{"formula": "cadmium zinc selenide (Cd3ZnSe4)", "sg": "Pc, no. 7", "xc": "PET-OMAD-S+D3(BJ) (machine-learned potential)", "S-wave velocity of the polycrystalline material [km/s]": 1.666, "Debye temperature from elastic wave velocities [K]": 189.5}
{"formula": "chromium aluminum oxide (CrAl3O6)", "sg": "R3, no. 146", "xc": "PBEsol", "maximum atom-resolved spin moment [μB]": 2.351}
{"formula": "MnP-type iron arsenide", "case": "biaxially strained by -3% in the (001) plane", "xc": "PBEsol", "remark": "doubtful", "density of states N(E) averaged over approximately E_F ± 0.2 eV [states/eV per atom]": 0.291, "ΔE vs. the undeformed cell [meV/atom]": 24.22}
{"formula": "Cd3Hg3Zn2Se8", "sg": "Cmm2", "xc": "LDA", "average volume per atom [Å³/atom]": 26}
{"formula": "SrCeO3 (strontium cerate)", "sg": "P3m1, no. 156", "case": "biaxially strained by +0.8% in the (0001) plane", "xc": "r2SCAN", "average volume per atom [Å³/atom]": 15}
{"formula": "WTeO6", "sg": "P4/mmm", "xc": "MACE-MPA-0 (machine-learned potential)", "remark": "without LO-TO splitting", "highest-frequency Γ mode without LO–TO splitting [cm⁻¹]": 797}
{"formula": "C15 Ir2Ca", "xc": "WC", "average volume per atom [Å³/atom]": 18}
{"formula": "hafnium zirconium oxide (Hf3ZrO8)", "sg": "P4/mmm, no. 123", "xc": "PBE", "E_form [eV atom⁻¹]": -3.4}
{"formula": "HgTe", "sg": "F-43m", "case": "at 4 GPa", "xc": "PBEsol", "average volume per atom [Å³/atom]": 32, "measured": "HgTe (F-43m) at ambient pressure: volume 33.85 Å³/atom (diffraction)"}
{"formula": "Cd3SiO5 (tricadmium silicate)", "sg": "P4/nmm, no. 129", "xc": "HSE06@PBE", "calculated energy band gap [eV]": 2.3}
{"formula": "TlI (thallium(I) iodide)", "case": "nanosheet, +1.5% in-plane biaxial strain", "xc": "LDA", "frequency of the lowest Γ-point optical mode (negative values denote imaginary frequencies) [cm⁻¹]": 19.49}
{"formula": "HgC2Se2", "sg": "Pc", "xc": "PBEsol", "average volume per atom [Å³/atom]": 26}